{"formula": "fluorite-type CoSi2", "sg": "Fm-3m", "case": "-0.5% biaxial strain in the (001) plane", "xc": "DFT (LDA)", "density of states within about 0.2 eV of the Fermi level [states/eV per atom]": 0.330, "mean Fermi velocity [10⁵ m/s]": 7.687, "energy relative to the unstrained cell [meV/atom]": 0.449, "mean in-plane stress, positive in tension [GPa]": -1.210}
{"formula": "tetragonal Al2Pt", "sg": "P4/mmm, No. 123", "xc": "DFT (LDA)", "density of states within about 0.2 eV of the Fermi level [states/eV per atom]": 0.427, "mean Fermi velocity [10⁵ m/s]": 8.107}
{"formula": "β′-ZnAg", "sg": "Pm-3m, No. 221", "case": "applied [001]–[110] shear of +2.25%", "xc": "r²SCAN+D3(BJ)", "density of states within about 0.2 eV of the Fermi level [states/eV per atom]": 0.230, "mean Fermi velocity [10⁵ m/s]": 14.82, "energy relative to the unstrained cell [meV/atom]": 1.260, "shear stress [GPa]": 1.413}
{"formula": "rhombohedral VGe2Sb", "sg": "R3m, No. 160", "case": "+1.2% isotropic strain within the (0001) plane", "xc": "DFT (LDA)", "density of states within about 0.2 eV of the Fermi level [states/eV per atom]": 0.742, "mean Fermi velocity [10⁵ m/s]": 2.460, "energy relative to the unstrained cell [meV/atom]": 2.310, "mean in-plane stress, positive in tension [GPa]": 1.552}
{"formula": "tetragonal La3Si2", "sg": "P4/mbm, No. 127", "case": "under 2 GPa", "xc": "optB86b-vdW", "density of states within about 0.2 eV of the Fermi level [states/eV per atom]": 1.090}
{"formula": "tetragonal NiCuPtCo", "sg": "P4mm, No. 99", "case": "at the lattice parameters of CoPtPdNi", "xc": "DFT (PBE)", "density of states within about 0.2 eV of the Fermi level [states/eV per atom]": 1.103, "mean Fermi velocity [10⁵ m/s]": 2.822, "spin polarisation near the Fermi level [%]": -59.19, "largest spin moment on one atom [μB]": 1.844, "Drude plasma energy (mean over directions) [eV]": 5.451, "Drude plasma energy (in the basal plane) [eV]": 5.728}
{"formula": "tetragonal NbTi2HfN4", "sg": "P4mm, No. 99", "case": "-1.5% isotropic strain within the (100) plane", "xc": "DFT (PBEsol)", "density of states within about 0.2 eV of the Fermi level [states/eV per atom]": 0.388, "energy relative to the unstrained cell [meV/atom]": 8.608, "mean in-plane stress, positive in tension [GPa]": -8.910}
{"formula": "orthorhombic AlBNAs", "sg": "Pmm2, No. 25", "case": "at the lattice parameters of AlBNP", "xc": "PBE+D3(BJ)", "density of states within about 0.2 eV of the Fermi level [states/eV per atom]": 0.179}
{"formula": "orthorhombic NbW2TiSi4", "sg": "Pmm2, No. 25", "case": "+2% axial strain along [010] at fixed cross-section", "xc": "DFT (PBEsol)", "density of states within about 0.2 eV of the Fermi level [states/eV per atom]": 0.460, "energy relative to the unstrained cell [meV/atom]": 6.235, "uniaxial stress, positive in tension [GPa]": 7.148}
{"formula": "orthorhombic Sn2NiCu5", "sg": "Amm2, No. 38", "case": "-1% isotropic strain within the (010) plane", "xc": "DFT (LDA)", "density of states within about 0.2 eV of the Fermi level [states/eV per atom]": 0.381, "mean in-plane stress, positive in tension [GPa]": -1.831}
{"formula": "cubic CuCl2", "sg": "Fm-3m, No. 225", "xc": "PBE+D3(BJ)", "density of states within about 0.2 eV of the Fermi level [states/eV per atom]": 1.562, "mean Fermi velocity [10⁵ m/s]": 1.708, "energy relative to the P4/mmm structure [meV/atom]": 192.5}
{"formula": "rhombohedral PtMgO2", "sg": "R-3m, No. 166", "case": "uniaxially strained by +1% along [11-20]", "xc": "DFT (PBE)", "density of states within about 0.2 eV of the Fermi level [states/eV per atom]": 0.835, "mean Fermi velocity [10⁵ m/s]": 2.438, "energy relative to the unstrained cell [meV/atom]": 0.387, "uniaxial stress, positive in tension [GPa]": 1.121}
{"formula": "orthorhombic VTiSiGe", "sg": "Pmm2, No. 25", "xc": "revPBE", "density of states within about 0.2 eV of the Fermi level [states/eV per atom]": 0.594}
{"formula": "tetragonal CSi5", "sg": "I-4m2, No. 119", "case": "applied [100]–[001] shear of +2.25%", "xc": "GFN1-xTB (tight binding)", "density of states within about 0.2 eV of the Fermi level [states/eV per atom]": 0.048, "energy relative to the unstrained cell [meV/atom]": 2.048, "shear stress [GPa]": 1.629}
{"formula": "TaSbS5", "sg": "I4mm", "xc": "AM05", "density of states within about 0.2 eV of the Fermi level [states/eV per atom]": 0.447}
{"formula": "rhombohedral PdCo", "sg": "R-3m, No. 166", "case": "uniaxially strained by -1.5% along [0001]", "xc": "DFT (r2SCAN)", "density of states within about 0.2 eV of the Fermi level [states/eV per atom]": 0.992, "mean Fermi velocity [10⁵ m/s]": 3.832, "spin polarisation near the Fermi level [%]": -75.29, "largest spin moment on one atom [μB]": 2.063, "experiment": "unstrained PdCo (alloy, Fm-3m): ordered moment = 2 μB (for Co, neutron diffuse scattering)"}
{"formula": "hexagonal NbTaN2", "sg": "P-6m2, No. 187", "case": "uniaxially strained by +4.5% along [11-20]", "xc": "DFT (PBEsol)", "density of states within about 0.2 eV of the Fermi level [states/eV per atom]": 0.074, "energy relative to the unstrained cell [meV/atom]": 33.34, "uniaxial stress, positive in tension [GPa]": 21.81}
{"formula": "NbS2", "case": "2D sheet", "xc": "DFT (PBEsol)", "remark": "doubtful", "density of states within about 0.2 eV of the Fermi level [states/eV per atom]": 0.592}
{"formula": "tetragonal AlCo2Nb", "sg": "P4/mmm, No. 123", "xc": "RPBE", "density of states within about 0.2 eV of the Fermi level [states/eV per atom]": 0.736, "mean Fermi velocity [10⁵ m/s]": 3.830}
{"formula": "Zr2W", "sg": "Cmmm", "xc": "DFT (LDA)", "density of states within about 0.2 eV of the Fermi level [states/eV per atom]": 1.290}
{"formula": "orthorhombic MoWSi4", "sg": "Cmmm, No. 65", "xc": "WC", "remark": "doubtful", "density of states within about 0.2 eV of the Fermi level [states/eV per atom]": 0.088}
{"formula": "rhombohedral AlAuI4", "sg": "R-3m, No. 166", "xc": "PBE+D3", "density of states within about 0.2 eV of the Fermi level [states/eV per atom]": 1.131}
{"formula": "NbMoN2", "sg": "P-3m1", "case": "+1% biaxial strain in the (0001) plane", "xc": "DFT (PBEsol)", "density of states within about 0.2 eV of the Fermi level [states/eV per atom]": 0.391, "mean Fermi velocity [10⁵ m/s]": 5.950, "energy relative to the unstrained cell [meV/atom]": 4.087, "mean in-plane stress, positive in tension [GPa]": 6.799}
{"formula": "Na2Au", "sg": "I4/mcm", "xc": "rSCAN", "remark": "doubtful", "density of states within about 0.2 eV of the Fermi level [states/eV per atom]": 0.306}
{"formula": "Sn2CdZnO4", "sg": "P4/mmm", "xc": "PBE+D3(BJ)", "density of states within about 0.2 eV of the Fermi level [states/eV per atom]": 0.185}
{"formula": "orthorhombic MoWN2", "sg": "Pmm2, No. 25", "case": "+2% isotropic strain within the (001) plane", "xc": "DFT (r2SCAN)", "density of states within about 0.2 eV of the Fermi level [states/eV per atom]": 0.531, "mean Fermi velocity [10⁵ m/s]": 5.350}
{"formula": "monoclinic Ni4SiGe3", "sg": "Pm, No. 6", "xc": "AM05", "density of states within about 0.2 eV of the Fermi level [states/eV per atom]": 0.292}
{"formula": "T′-CuPr2O4", "case": "+0.5% isotropic strain within the (001) plane", "xc": "DFT (PBE)", "density of states within about 0.2 eV of the Fermi level [states/eV per atom]": 1.744, "spin polarisation near the Fermi level [%]": 95.52, "largest spin moment on one atom [μB]": 1.714, "energy relative to the unstrained cell [meV/atom]": 0.615, "mean in-plane stress, positive in tension [GPa]": 1.826, "experiment": "unstrained CuPr2O4 (I4/mmm): ordered moment = 0.4 μB (for Cu, neutron scattering)"}
{"formula": "trigonal CdSiCO", "sg": "P3m1, No. 156", "xc": "DFT (PBEsol)", "density of states within about 0.2 eV of the Fermi level [states/eV per atom]": 0.625, "mean Fermi velocity [10⁵ m/s]": 3.081}
{"formula": "tetragonal MgBaAsCl", "sg": "P4/nmm, No. 129", "xc": "RPBE", "density of states within about 0.2 eV of the Fermi level [states/eV per atom]": 0.150}
{"formula": "tetragonal BiIn2F", "sg": "P4/nmm, No. 129", "case": "(001)-plane biaxial strain: -2.4%, cell clamped out of plane", "xc": "r²SCAN+rVV10", "density of states within about 0.2 eV of the Fermi level [states/eV per atom]": 0.249}
{"formula": "tetragonal TiH", "sg": "P4_2/mmc, No. 131", "case": "under 10 GPa", "xc": "DFT (PBEsol)", "density of states within about 0.2 eV of the Fermi level [states/eV per atom]": 0.535, "mean Fermi velocity [10⁵ m/s]": 2.485}